DFT results

formula  symmetry  functional  remark  result  lab value
WSSe/HfSeS vdW heterojunction  -  r2SCAN+rVV10 with HSE06 band edges  -  CBO (WSSe − HfSeS) 1.39 eV  -
film of CoSi(110) (P213) on Cu(110) (Fm-3m)  -  r2SCAN+rVV10  -  work of separation per unit area 3.26 J/m^2; minimum interfacial distance 2.30 Å; CPD 0.555 eV  -
GdSi–GaAs(110) interface  -  r2SCAN with HSE06 band edges  this method failed a lab check: a barrier's change between two contacts on one III–V crystal; this method failed a lab check: a barrier's change between two nitrides or other such compounds on Si or Ge; 4f levels left out  φ_Bn 0.326 eV; φ_Bp 0.899 eV  -
W(111) contact to 1L-BiOCl  -  r2SCAN+rVV10 with HSE06 band edges  this method failed a lab check: a barrier's change between two contacts, against spectra  φ_Bp 4.05 eV  -
Ag3PSe4(010) (Pmn21) on an Ag2BaSnS4(010) (I222) substrate  -  r2SCAN+rVV10 with HSE06 band edges  -  VBO (Ag3PSe4 − Ag2BaSnS4) -0.457 eV; CBO (Ag3PSe4 − Ag2BaSnS4) -0.450 eV  -
film of HfN(100) (Fm-3m) on Sr3SnO(100) (Pm-3m)  -  r2SCAN+rVV10  -  work of separation per unit area 1.27 J/m^2; minimum interfacial distance 2.74 Å; CPD -1.26 eV  -
film of Ba3P14(011) (P21/c) on MoSe2(0001) (P63/mmc)  -  r2SCAN+rVV10  -  work of separation per unit area 0.154 J/m^2; minimum interfacial distance 2.95 Å; interface dipole (ID) -0.317 eV  -
R-3m Bi2GeTe4(0001) on F-43m BP(110)  -  r2SCAN+rVV10  -  work of separation per unit area 0.202 J/m^2; minimum interfacial distance 2.58 Å; interface dipole (ID) -0.493 eV  -
Y12Mn5C15  P-62m, no. 189  r2SCAN  -  G-modulus 75 GPa; Young's modulus 185 GPa  -
Au(111)/MgF2(110) stack  -  r2SCAN+rVV10 with HSE06 band edges  -  φ_Bn 3.73 eV  -
film of Co2FeAl(111) (Fm-3m) on La2O3(0001) (P-3m1)  -  r2SCAN+rVV10  this method failed a lab check: work of separation  work of separation per unit area 2.24 J/m^2  -
MgS0.4375Se0.5625/Hg0.0625Zn0.9375Se0.875Te0.125 on GaAs(001)  -  HSE06 + spin-orbit coupling  -  CBO (Hg0.0625Zn0.9375Se0.875Te0.125 − MgS0.4375Se0.5625) -0.558 eV; VBO (MgS0.4375Se0.5625 − Hg0.0625Zn0.9375Se0.875Te0.125) -1.32 eV; calculated E_g(MgS0.4375Se0.5625) 3.72 eV; calculated E_g(Hg0.0625Zn0.9375Se0.875Te0.125) 1.85 eV  -
film of NiSi2(111) (Fm-3m) on HfS2(0001) (P-3m1)  -  r2SCAN+rVV10  this method failed a lab check: work of separation  work of separation per unit area 0.881 J/m^2  -
Pb3O4(110) (Pbam) on a Cs2PtCl6(111) (Fm-3m) substrate  -  r2SCAN+rVV10 with HSE06 band edges  -  VBO (Pb3O4 − Cs2PtCl6) 1.78 eV; CBO (Pb3O4 − Cs2PtCl6) 0.366 eV  -
film of La0.7Al0.3O1.5 on 4H-SiC  -  r2SCAN  a learned potential made the glass  ρ (insulator) 5.41 g/cm³; high-frequency dielectric constant of the insulator 3.78  -
LaMgGa  P-62m  r2SCAN  -  atomic volume 25.6 Å³ per atom  volume 25.56 Å³/atom (diffraction)